As measured, CaMg2Bi2 (P-3m1) has a = 4.733, c = 7.678 Å (CaAl2Si2 type, trigonal, 300 K, neutron powder diffraction). At the vdW-DF-cx level, CaMg₂Bi₂ (P3̄m1) shows a lattice constant a of 4.746 Å and a lattice constant c of 7.602 Å. Experimentally, Na3Sb (P63/mmc) has a formation enthalpy of -200 kJ/mol, or -0.53 eV/atom (298 K, thermochemical tables). According to r²SCAN, hexagonal sodium antimonide (P6₃/mmc) has an energy of formation of -0.6 eV/atom. According to revPBE+D3, cubic BaZrO3 (Pm-3m) has a highest phonon at Γ with LO-TO splitting of 682 cm⁻¹. In the lab, YVO4 (I41/amd) shows a refractive index of 1.98 (zircon type, at 589 nm, synthetic) and a size of the birefringence of 0.2225 (single crystal, at 633 nm, 298 K). At the HSE06+D3 level, zircon-type yttrium orthovanadate (remark: of the electrons alone, at long wavelengths) shows a refractive index of 1.94 and a birefringence of 0.173. In experiments on RuGa (Pm-3m), a = 3.01 Å (diffraction). According to r2SCAN0, CsCl-type RuGa has a lattice constant a of 2.976 Å. When RhPb (P6/mmm) is measured, the formation enthalpy is -33 kJ/mol (high-temperature direct synthesis calorimetry). According to OFR2, CoSn-type RhPb has an energy of formation of -0.1 eV/atom. Experimentally, Cr2(SO4)3 (R-3) has a = 8.132, c = 21.943 Å (hexagonal). At the vdW-DF-cx level, Cr2(SO4)3 (R-3) shows a lattice constant a of 8.110 Å and a lattice constant c of 22.034 Å. At the rVV10 level, Ga4SnSe7 (Pc) shows an energy of formation of -0.5 eV/atom. At the B3LYP level, monazite europium(III) phosphate shows an elastic constant C33 of 169 GPa, an elastic constant C44 of 56.8 GPa and an elastic constant C66 of 52.4 GPa. At the vdW-DF2 level, calcium tantalum oxynitride (CaTaO₂N) (Pmc2₁) shows an energy of formation of -2.7 eV/atom. Experimentally, ScB2 (P6/mmm) has a volume of 10.08 Å³/atom (diffraction). According to BEEF-vdW, AlB2-type ScB2 (P6/mmm) has a volume of 10 Å³/atom. Experimentally, KCN (NaCl type, Fm-3m) has a bulk modulus of 14.3 GPa. According to revPBE, potassium cyanide (KCN) (Pmmn) has a bulk modulus of 12 GPa. When BeCl2 (Ibam) is measured, the volume is 22.58 Å³/atom (diffraction). At the BEEF-vdW level, SiS2-type beryllium chloride shows a volume of 25 Å³/atom. Experimentally, LaVO4 (P21/c) has a highest zone-centre phonon of 881 cm⁻¹ (monazite, infrared). At the r2SCAN+D4 level, monazite-type lanthanum vanadate (remark: without LO-TO splitting) shows a top optical phonon of 901 cm-1. According to HSE06, NbAu₂ (P6/mmm) has an energy of formation of -0.1 eV/atom. At the r2SCAN+rVV10 level, chromium tetraphosphide (CrP₄) (C2/c) shows a cohesive energy of 3.92 eV per atom. Experiment gives Fe2P (P-62m) a volume of 11.42 Å³/atom (85 K, diffraction). At the PBEsol, at 300 K with vibrations, on the crystal relaxed again in that level, Fe2P (P-62m) shows a volume of 11 Å³/atom. Experimentally, GaP (F-43m) has a shear modulus of 58 GPa (zincblende, isotropic polycrystal average), a Young's modulus of 142.9 GPa (zincblende, isotropic polycrystal average), a Poisson's ratio of 0.31 (single crystal), a C11 of 140.5 GPa (quoted from Yogurtcu et al. 1981) and a C12 of 62.03 GPa. At the HSEsol level, zincblende gallium(III) phosphide shows an isotropic shear modulus of 58.6 GPa, an isotropic Young's modulus of 145 GPa, an isotropic Poisson's ratio of 0.239, an elastic constant C11 of 148 GPa, an elastic constant C12 of 65.2 GPa and an elastic constant C13 of 65.2 GPa. When EuTe (Fm-3m) is measured, the C44 is 16.3 GPa (77.6 K). According to PBE+D3, rocksalt europium(II) telluride (Fm3̄m) has an elastic constant C33 of 109 GPa, an elastic constant C44 of 15.3 GPa and an elastic constant C66 of 15.3 GPa. Experimentally, CuAl2O4 (Fd-3m) has a = 8.086 Å (partly inverse spinel, inversion parameter 0.20). At the vdW-DF-cx level, CuAl2O4 (Fd-3m) shows a lattice constant a of 8.103 Å. Measurements on HoNiSb (F-43m) find a band gap of 0.15 eV (thermal activation gap). According to vdW-DF-cx, HoNiSb (F4̄3m) (remark: 4f levels left out) has a calculated band gap of 0.3 eV. When BeTe (F-43m) is measured, a = 5.622 Å. According to r2SCANh, zincblende beryllium telluride has a lattice constant a of 5.648 Å. Measurements on LiB3O5 (Pna21) find a band gap of 7.78 eV (298 K, direct). According to BEEF-vdW, LBO (lithium triborate) has a calculated least direct gap of 6.63 eV. As measured, Ru2Si3 (Pbcn) has a volume of 13.45 Å³/atom (diffraction). At the r2SCAN+D3 level, ruthenium sesquisilicide (Ru₂Si₃) (Pbcn) shows a volume of 14 Å³/atom. As measured, CaMg2 (P63/mmc) has a = 6.22, c = 10.1 Å (MgZn2 type (C14)). According to vdW-DF2, C14 CaMg₂ has a lattice constant a of 6.244 Å and a lattice constant c of 10.025 Å. Measurements on Rb (Im-3m) find a volume of 88.14 Å³/atom (77 K, diffraction). According to optB88-vdW, bcc rubidium has a volume of 83 Å³/atom. According to optB86b-vdW, alpha-nickel monosulfide has an isotropic shear modulus of 19.0 GPa, an isotropic Young's modulus of 54.5 GPa, an isotropic Poisson's ratio of 0.437, an elastic constant C11 of 184 GPa, an elastic constant C12 of 146 GPa and an elastic constant C13 of 105 GPa. At the r2SCAN+D3 level, Ba₂Cu₃O₄Cl₂ (I4/mmm) shows an energy of formation of -1.8 eV/atom. At the revTPSS level, D022 VNi3 (I4/mmm) shows a spin moment of V of 0.00 μB and a spin moment of Ni of 0.00 μB. Experiment gives Fe2As (P4/nmm) an ordered moment of 1.28 μB (for Fe, 290 K, Fe I site). At the optB88-vdW level, diiron arsenide (Fe₂As) (P4/nmm) shows a spin moment of Fe of 2.20 μB. Experimentally, Rb2SnBr6 (Fm-3m) has a = 10.6 Å (J1_1 (K2PtCl6 type), diffraction). At the r2SCAN+D4 level, vacancy-ordered double perovskite Rb2SnBr6 (Fm-3m) shows a lattice constant a of 10.674 Å. Experimentally, Rh (Fm-3m) has a shear modulus of 150 GPa (fcc, 293 K), a Young's modulus of 379 GPa (293 K, low reliability), a Poisson's ratio of 0.26 (fcc, 293 K), a C11 of 413 GPa (single crystal) and a C12 of 194 GPa (single crystal). At the r2SCAN+D3 level, rhodium metal (Rh) (Fm3̄m) shows an isotropic shear modulus of 170 GPa, an isotropic Young's modulus of 427 GPa, an isotropic Poisson's ratio of 0.259, an elastic constant C11 of 465 GPa, an elastic constant C12 of 211 GPa and an elastic constant C13 of 211 GPa.